Ca3B2N4 (Cmce) / DD-r2SCANH / computed bandgap 4.63 eV
(01-12) WPN surface (P3m1) / DFT-r2SCAN (remark: may be polar) / surface energy per unit area 2.18 J/m2
brucite Mg(OH)2 (P-3m1) / a hybrid's calculation of manganese's light (HSE06 ΔSCF on r2SCAN+U's structure, scaled to measurement) / emission energy Eem of Mn²⁺ 1.58 eV
Ge (C2/m) / r2SCAN+rVV10, for its lowest face / specific surface energy 0.76 J/m2 / Φ 4.53 eV; vs expt.: Ge (diamond, Fd-3m): work function = 5 eV
TiPdPt2 (P4/mmm), (111) surface / RPBE / H adsorption energy (RPBE) -0.45 eV
CsLiNi6Sb2O12 (C2/m) / r2SCAN+U / atomic volume 13.0 Å³/atom
L21 Co2CrGe / DFT-r2SCAN / largest atomic magnetic moment 2.16 Bohr magnetons / magnetic polarization J 1.01 T / absolute spin polarisation at the Fermi level 98 % / lowest energy among non-FM spin configurations, referenced to FM 96 meV per magnetic atom
Ta4Pd8C (Cmmm) / DFT-r2SCAN / formation enthalpy -0.33 eV per atom